First-principles data

- rocksalt InP: the RPA on two polymorphs (on r2SCAN's orbitals) energy above the other polymorph in the random phase approximation 247 meV atom⁻¹
- Ti3Pb2O8 (space group C2/m, No. 12), neutral O vacancy defect: r2SCAN+rVV10 (remark: unsure) change in net spin moment caused by a single vacancy 0.00 μB
- K2AsH (space group Cmcm), neutral K vacancy, K-rich: r²SCAN E_f 2.1 eV
- Rh7Mn6La2CaO24 (space group R-3, No. 148): HSE06 density 6.77 g/cm3, energy relative to competing phases 59 meV atom⁻¹
- V2Ca2O7 (space group P-1, No. 2), gap: HSE06, wavelength: 589, thickness: 500: r2SCAN with independent particles and HSE06's gap spread in the absorption edge across light polarizations 0.08 eV, absorption coefficient at 589 nm 0.00 per μm, photovoltaic efficiency limit for an absorber thickness of 500 nm 0.0 %, electronic contribution to the relative permittivity at the independent-particle level 3.98, Abbe number (νd) 26.7
- AlCdCuTe3 (space group C2221, No. 20): r2SCAN+rVV10 magnetic moment per atom 0.0 Bohr magnetons per atom
- Zn2La4N (space group Fd-3m, No. 227): r²SCAN (remark: the magnetic order is undecided) magnetic moment per atom 0.1 Bohr magnetons per atom
- Sb2AsS2 (space group C2/m), interstitial Ni: the study of a defect (r2SCAN+rVV10, against HSE06's band edges) E_form (mid-gap Fermi level, growth conditions favoring the defect) 1.25 eV, interstitial formation energy at mid-gap (elemental reference) 0.47 eV
- Fe5Sn (space group P-3m1): r²SCAN formation energy per atom 0.0 eV atom⁻¹
- In2ZnGeN4 (space group I-42m, No. 121), Na interstitial: r²SCAN (remark: with one Zn atom pushed out of its site, may include the filling of a band) voltage for inserting one sodium atom -2.38 V
- VTe4 (space group P4/mcc, No. 124): r2SCAN+rVV10 max. atomic moment 1.83 μB, magnetization 0.00 T, E(lowest non-FM order) − E(FM) -56 meV per magnetic atom
- MoNb2Ti3 (space group P21/m, No. 11): r²SCAN volume per atom 17 Å3/atom
- Ga2IrRe (space group Fm-3m, No. 225): r²SCAN bulk modulus B0 237 GPa
- SnCd2SiP4 (space group I-4, No. 82), B on the Si site: the study of a defect (r2SCAN, against HSE06's band edges, with one trapped carrier's self-interaction removed) E_form (mid-gap Fermi level, growth conditions favoring the defect) 1.23 eV, formation energy of the defect on its preferred site (Fermi level at midgap, most favourable chemical potentials) 1.23 eV
- AgCuCa3 (space group P21/m, No. 11): r²SCAN volume per atom 28 Å3/atom
- GaMg2PN4 (space group Pc, No. 7): r2SCAN+rVV10 volume per atom 11 Å3/atom
- Y3LaO6 (space group Ia-3, No. 206): HSE06 (on a learned potential's structures, which DFT didn't relax again where its forces were small, with any size correction from that potential's own relaxations, and in HSE06's lattice) HSE06 migration barrier of interstitial Cu along the lowest-energy path 1.118 eV
- NiCuSe2 (space group P-1, No. 2), (010) facet, spin-restricted: RPBE electron work function 5.2 eV
- anti-Th3P4-type Y4Sb3: r²SCAN bulk modulus B0 68 GPa
- CoCaAsH (space group P4/nmm, No. 129), double counting: fixed, kelvin: 600: r2SCAN+DMFT at 600 K with a fixed double counting smaller of the magnetic-ion shares of the valence and conduction band edge states in DMFT, taken as 0 when no gap exists or a wide band sets it 0.00 %
- ordered Mg0.8Cd0.2Te (space group P3m1, No. 156), F interstitial: r2SCAN+rVV10 (remark: may include the filling of a band) binding energy (BE) of one additional F atom 2.88 eV
- monoclinic MgBa2Si2O7: an estimate of Ce³⁺'s light (r2SCAN+U ΔSCF and a learned potential's force constants) estimated Stokes shift for trivalent cerium 0.23 eV, estimated PL linewidth of each Ce(III) doublet component at T = 300 K 203 meV
- orthorhombic VCrO4: r2SCAN+U, at 300 K with vibrations mean atomic volume at T = 300 K including lattice vibrations from r2SCAN with a Hubbard U correction 11.61 Å3/atom [experiment: volume 11.38 Å³/atom (diffraction)]
- Al3LaO6 (space group C2/c, No. 15), O interstitial: r2SCAN, against HSE06's band edges donor ionisation energy (EC − ED) 4.55 eV, acceptor ionization energy ΔEA from the valence band edge 2.40 eV, energy separation between the deepest defect level and the nearest band edge 2.40 eV